DFT results

Compound & Symmetry & System & expt. & Functional & Remark & Magnetic moment per atom [μB/atom] \\
\hline
W2VSe4Te2 & P3m1 & - & - & vdW-DF-C09 & - & 0.1 \\
Ca2LuCo7P3 & I-4m2 & - & - & PBEsol & - & 0.1 \\
tetragonal Cu₂MnHfS₄ & I4̄2m, no. 121 & biaxially strained by -1% in the (010) plane & - & PBEsol & - & 0.0 \\
tetragonal Fe₂Ni₉As & P4/mmm, no. 123 & at 5 gigapascals & - & PBEsol & - & 0.8 \\
orthorhombic Hf₃Zr₂MnGaSb₂ & Amm2, no. 38 & collinear AFM, moments changing sign from one (001) plane to the next & - & PBEsol & - & 0.0 \\
B20 CrGe & - & - & - & HSE06 & doubtful: the cell isn't fully relaxed & 1.5 \\
orthorhombic VCo₄Ga₃ & Cmcm, no. 63 & at 5 gigapascals & - & optPBE-vdW & - & 0.3 \\
hcp Ni & P63/mmc & +0.75% shear strain between [0001] and [1-100] & unstrained Ni (fcc, Fm-3m): saturation moment per atom 0.61 μB (0 K) & rev-vdW-DF2 & - & 0.6 \\
VAg5 & P2/m & - & - & r2SCAN & - & 0.0 \\
monoclinic Li₄CoSn₂S₇ & C2, no. 5 & - & - & HSE06 & - & 0.2 \\
cubic VMnFe₄ & F4̄3m, no. 216 & - & - & PBEsol+SOC & doubtful & 1.7 \\
tetragonal MnFe₅Ga₄ & P4/mmm, no. 123 & shear strain of +1.12% between the [100] and [001] directions & - & PBEsol & - & 0.4 \\
rhombohedral RbNdS₂ & R3̄m, no. 166 & shear strain of +1.5% between the [0001] and [112̄0] directions & - & PBEsol+SOC & - & 0.7 \\
tetragonal LuCo₂Ni & P4/mmm, no. 123 & - & - & LDA & - & 0.6 \\
tetragonal LuMn₂Al₅ & I4/mmm, no. 139 & - & - & MS-B86bl & - & 0.0 \\
B20-type MnGe & - & biaxially strained by -2% in the (111) plane & unstrained MnGe (cubic B20 (FeSi type), P213): saturation moment per atom 1 μB (ceramic, high-field magnetisation) & HSE06 & - & 1.3 \\
trigonal VWS₃Se & P3m1, no. 156 & - & - & PBEsol & - & 0.1 \\
tetragonal La₂MnIr₄As₃ & P4̄m2, no. 115 & - & - & PBEsol+SOC & not the ground state & 0.2 \\
CrCo3 & Pmmn & on the lattice of CrRu3 & - & PBEsol & doubtful & 0.4 \\
FeCo3Pd & P-1 & +1.5% uniaxial strain along [010] & - & r2SCAN & - & 1.7 \\
rhombohedral TiTaV₂O₆ & R3, no. 146 & - & - & BEEF-vdW & - & 0.5 \\
PrRuSi & P4/nmm & - & - & PBEsol & - & 0.8 \\
trigonal CoPtF₆ & P3̄1c, no. 163 & - & - & PBEsol & - & 0.4 \\
tetragonal YUO₄ & I4₁/amd, no. 141 & - & - & r2SCAN & - & 0.2 \\
cubic TaIrCo₄ & F4̄3m, no. 216 & biaxially strained by -1.5% in the (001) plane & - & HISS & doubtful: the cells may be in different spin or electronic states, so their differences needn't come from the stated change & 1.3 \\
monoclinic CoCr₂Se₄ & C2/m, no. 12 & +3% biaxial (001) strain at constant perpendicular cell length & - & LDA & - & 1.0 \\
tetragonal Ti₄CoCu & P4/mmm, no. 123 & +1% biaxial (110) strain at constant perpendicular cell length & - & PBEsol & - & 0.0 \\
tetragonal Co₉ZnGa₂ & P4/mmm, no. 123 & - & - & PBEsol & - & 1.0 \\
VWO4 & Pmc21 & - & - & HSE06 & - & 0.3 \\
tetragonal Fe₆In₂N & P4/mmm, no. 123 & - & - & r2SCAN & - & 1.7 \\
rhombohedral Fe₃C & R3̄c, no. 167 & ↑↑ spin arrangement & Fe3C (cementite, Pnma): saturation moment per atom 1.2 μB (291 K, average per Fe atom at 18 C) & AM05 & - & 1.3 \\
trigonal Sr₃HfFeRuO₉ & P3m1, no. 156 & - & - & r2SCAN & doubtful & 0.3 \\